{"compound": "monoclinic Na₂Ga₂Se₃", "space_group": "C2/m, no. 12", "system": "Br substitutional on Se (BrSe) (site 1 of 2), 1 of 12 replaced", "method": "PBE+D3", "remark": "doubtful: it includes the strain energy of another functional's geometry", "substitution energy E_sub [eV]": 0.7}
{"compound": "Sb2Cl3I3", "space_group": "P31m", "method": "DFT-LDA", "hole effective mass (harmonic mean over directions) [mₑ]": 1.135}
{"compound": "(100) orthorhombic Hf₂CSi surface", "space_group": "Imm2, no. 44", "system": "slab thickness = 9.3 Å", "method": "DFT (PBEsol)", "work function Φ [eV]": 3.9}
{"compound": "trigonal ScSbGe₂Se₅", "space_group": "P3m1, no. 156", "method": "r2SCAN meta-GGA", "remark": "doubtful: it includes the strain energy of another functional's geometry", "E_f [eV atom⁻¹]": -0.7}
{"compound": "orthorhombic Cd₂Hg₂S₃Se", "space_group": "Pmm2, no. 25", "method": "DFT (PBE)", "G_VRH [GPa]": 15.56, "VRH-averaged elastic modulus E [GPa]": 42.26, "νH": 0.358, "polycrystalline longitudinal sound velocity [km s⁻¹]": 3.408, "polycrystalline transverse sound velocity [km s⁻¹]": 1.602, "ΘD (elastic) [K]": 178.0}
{"compound": "MoP", "space_group": "P-6m2", "system": "(11-20) surface, 4.9 Å film", "method": "RPBE", "work function Φ [eV]": 4.5}
{"compound": "(101̄0) wurtzite GaN surface", "space_group": "P6₃mc, no. 186", "system": "slab thickness = 5.6 Å", "method": "revPBE", "conduction band minimum below the vacuum level [eV]": 3.5, "lab value": "electron affinity = 4.06 eV ((10-10) face, scanning tunnelling spectroscopy in vacuum)"}
{"compound": "(001) rocksalt LiBr surface", "system": "slab thickness = 8.1 Å", "method": "DFT-LDA", "conduction band minimum below the vacuum level [eV]": 1.8}
{"compound": "(001) cubic TaB surface", "space_group": "Fm3̄m, no. 225", "system": "slab thickness = 13.8 Å", "method": "DFT (PBE)", "work function Φ [eV]": 4.9, "lab value": "TaB (Cmcm): work function = 2.9 eV"}
{"compound": "trigonal PtNi₂CuAl₆", "space_group": "P3m1, no. 156", "method": "EAM (force field)", "elastic stiffness constant C44 [GPa]": 17.18, "νH": 0.439, "polycrystalline longitudinal sound velocity [km s⁻¹]": 4.122, "polycrystalline transverse sound velocity [km s⁻¹]": 1.358, "ΘD (elastic) [K]": 183.3}
{"compound": "tetragonal HfZrGe₂O₈", "space_group": "I4̄m2, no. 119", "system": "In substitutional on Ge (InGe) (site 1 of 2), 1 of 6 replaced", "method": "DFT-LDA", "remark": "doubtful: it includes the strain energy of another functional's geometry", "substitution energy E_sub [eV]": 4.1}
{"compound": "1T-FeCl₂", "space_group": "P3̄m1, no. 164", "system": "sheet, 3-layer stack", "method": "rev-vdW-DF2", "⟨dNN⟩ [Å]": 2.450, "thickness t measured between outermost atomic centres [Å]": 14.57, "average layer-to-layer distance [Å]": 5.872}